| Crystal | Space group | System | expt. | Theory | Remark | Volume [Å3/atom] |
|---|---|---|---|---|---|---|
| W2Ru7Pt | P3m1 | - | - | DFT-PBEsol | - | 14.0 |
| orthorhombic lutetium tantalate | #36 | uniaxial strain ∥ [001]: +1% | unstrained LuTaO4 (P2/c): volume = 11.92 Å³/atom (diffraction) | DFT-PBEsol | - | 13.1 |
| MoPd2 | Immm | - | - | DFT-PBEsol | - | 14.5 |
| orthorhombic V$_{2}$Pt$_{3}$ | #71 | 1.5 GPa | - | BEEF-vdW | - | 14.6 |
| BeCaTe2 | I-42d | - | - | DFT-PBEsol | doubtful: it relaxed to a cell whose proportions differ from the given one's by over 8% | 27.2 |
| BeTe | P-3m1 | - | - | r2SCAN+D3(BJ) | - | 23.4 |
| rhombohedral ordered Mg$_{0.5}$Zn$_{0.5}$O | #166 | - | - | MACE-MPA-0 (machine-learned potential) | - | 9.9 |
| monoclinic Ag$_{3}$InGa$_{2}$Se$_{6}$ | #12 | - | - | BEEF-vdW | - | 22.5 |